trigonal Mg3SeTe2 in P3m1, no. 156 by r2SCAN meta-GGA -> bulk modulus K 40 GPa
Sc3AlN4 in P4/mmm, -1.2% uniaxial strain along [110] by GGA-PBEsol -> avg. transverse strain ε_T 0.261 %
hexagonal WSeTe in P6_3mc, no. 186, -2.25% equibiaxial strain in (0001) by DFT-LDA -> ΔE vs. the undeformed cell 15.09 meV per atom, mean in-plane stress (negative in compression) -5.141 GPa
rhombohedral CaSrNCl in R3m, no. 160 by PET-OMAD-S (machine-learned potential) -> elastic constant C44 33.12 GPa
monoclinic cesium tetrachloromercurate in P2_1, no. 4 by GGA-PBEsol (remark: doubtful) -> hole conductivity effective mass (directional harmonic mean) 1.414 mₑ
rhombohedral Pb7S4Se3 in R-3m, no. 166, ε_[0001] = +1.5%, uniaxial by PET-OMat-S (machine-learned potential) -> ΔE vs. the undeformed cell 0.800 meV per atom, uniaxial stress (+ tensile, − compressive) 0.620 GPa
monoclinic Zn3CdSe4 in Cm, no. 8, at a pressure of 12 GPa by GGA-PBE -> calculated minimum direct energy gap 1.378 eV; vs observed: Zn3CdSe4 (alloy, F-43m): band gap = 2.46 eV (film, 15 K, photoluminescence)
boron antimonide, sheet by HSE06@PBE -> CBM depth below vacuum 4.0 eV
hexagonal Ni5Sc in P6/mmm, no. 191, +2.4% equibiaxial strain in (10-10) by r2SCAN meta-GGA -> net magnetization 0.3 μB/atom
cubic copper in Fm-3m, no. 225 by GFN1-xTB (tight binding) -> arithmetic mean of the Voigt and Reuss shear moduli 21.34 GPa, Hill-averaged Young's modulus 58.27 GPa, elastic constant C11 89.45 GPa, elastic constant C12 63.40 GPa, elastic constant C44 29.70 GPa; vs observed: shear modulus = 45 GPa (approximate), Young's modulus = 117 GPa (fcc), C11 = 166.1 GPa (fcc, single crystal, 298 K, adiabatic), C12 = 121 GPa (single crystal, 300 K), C44 = 75.4 GPa (single crystal, 298 K, adiabatic)
hexagonal MoTaS2Se2 in P-6m2, no. 187 by PBE+D3(BJ) -> formation energy from the elements -0.9 eV per atom
hexagonal Co3Rh in P-6m2, no. 187 by GGA-PBE -> density of electronic states g(E) within roughly 0.2 eV on either side of the Fermi level 1.030 states/eV per atom, ⟨v_F⟩ 3.178 10⁵ m/s, electron spin polarization in an energy window around E_F -43.45 %, maximum site-projected spin moment 1.782 μ_B, polarization-averaged intraband plasma energy 5.939 eV, Drude ħω_p (ab-plane component) 6.226 eV